Simulation summary

rev-vdW-DF2 predicts that W4S3Se2Te3 (Pm) (-1.5% biaxial strain parallel to (001)) has a volume per atom of 22.5 Å³/atom.

LAK gives PbIrPAs (P3m1) (-1% biaxial strain parallel to (0001)) a density of states within about 0.2 eV of the Fermi energy of 0.393 states/eV per atom and a mean carrier speed at the Fermi energy of 6.919 10⁵ m/s.

DFT (PBEsol) gives Sn2SiGeTe8 (Imm2) an E_f of 0.10 eV per atom.

DFT (PBE) gives Cu6CdCl8 (Fm-3m) a calculated smallest valence-to-conduction band gap at the same k-point of 0.254 eV.

Experiment gives CaTiO3 (Pnma) a volume of 11.18 Å³/atom (298 K, diffraction). AM05 gives cubic CaTiO3 (Pm-3m) a volume per atom of 11.4 Å³/atom.

PBE+U gives GeSiO4 (F-43m) a volume per atom of 19.2 Å³/atom.

MACE-MPA-0 (machine-learned potential) gives CuCo2Ni3 (C2/m) a frequency of the lowest Γ-point optical mode (negative values denote imaginary frequencies) of 154.4 cm-1.

PET-OMAD-S (machine-learned potential) predicts that Rb4HgP2 (R-3m) has an E_f of -0.35 eV per atom.

PBE+U gives LaFeTi2O6 (I-42m) a calculated E_gap of 0.00 eV.

PET-OMat-S (machine-learned potential) predicts that C3Si (P6_3mc) (remark: without LO-TO splitting) has a top zone-centre optical mode of 1111 cm-1.

DFT (r2SCAN) gives NaScCrO4 (P21) a maximum local spin moment of 2.120 μ_B.

DFT (PBEsol) gives KLaFeBiO6 (F-43m) a calculated density of 6.773 g/cm³, an average nearest-neighbor distance of 2.098 angstrom, an a of 8.084 angstrom and a ⟨dNN⟩ (Bi site, 6-fold coordination) of 2.173 angstrom.

When La2Zr2O7 (Fd-3m) is measured, the volume is 14.26 Å³/atom (diffraction). PET-MAD-S 1.6 (machine-learned potential) gives La2Zr2O7 (Fd-3m) a volume per atom of 14.3 Å³/atom.

In experiments on CuGaO2 (R-3m), the volume is 11.32 Å³/atom (diffraction). DFT (r2SCAN) predicts that 2H delafossite CuGaO2 has a volume per atom of 11.1 Å³/atom.

PBE0@PBE predicts that InGaAlP3 (Imm2) (+1.5% biaxial strain parallel to (001)) has a calculated smallest valence-to-conduction band gap at the same k-point of 2.678 eV.

DFT (LDA) gives 2H-YCuO2 (P6_3/mmc) an average electron effective mass of 0.72 m_0.